Calculated properties

Formula; Symmetry; Functional; Atomic volume [Å^3/atom]; measured
cubic TiTa6W; No. 200; r2SCAN meta-GGA; 18; -
tetragonal MnFe2ZnN; No. 123; PET-OMat-S (machine-learned potential); 11; -
monoclinic Ca2Sn2TeSeO12; No. 5; MACE-MPA-0 (machine-learned potential); 14; -
orthorhombic Y3SnGe3; No. 63; r2SCAN meta-GGA; 23; -
InAl2P2As; Imm2; r²SCANh; 23; -
monoclinic VFe5S8; No. 6; r2SCAN meta-GGA; 16; -
orthorhombic SrLaAu3; No. 63; DFT (PBEsol); 26; -
monoclinic ordered Ba0.5Sr0.5RuTeO6; No. 5; DFT (PBEsol); 15; -
AgCuAl; I4mm; r2SCAN meta-GGA; 14; -
cubic dysprosium dihydride; No. 225; TM; 12; volume = 11.72 Å³/atom (diffraction)
monoclinic Sr2ScBiO6; No. 14; SevenNet-0 (machine-learned potential); 14; -
monoclinic Ca2Mn2VO8; No. 5; HSE06 hybrid DFT; 12; -
monoclinic Cu2CdGeTe4; No. 5; SG4; 28; -
tetragonal Hf4Mn2Ir4NiPtAl4; No. 121; vdW-DF3-opt1; 15; -
cubic TaRhCuGa; No. 216; DFT (PBEsol); 14; -
trigonal Mn2Ga2Sn; No. 164; PET-OMat-S (machine-learned potential); 17; -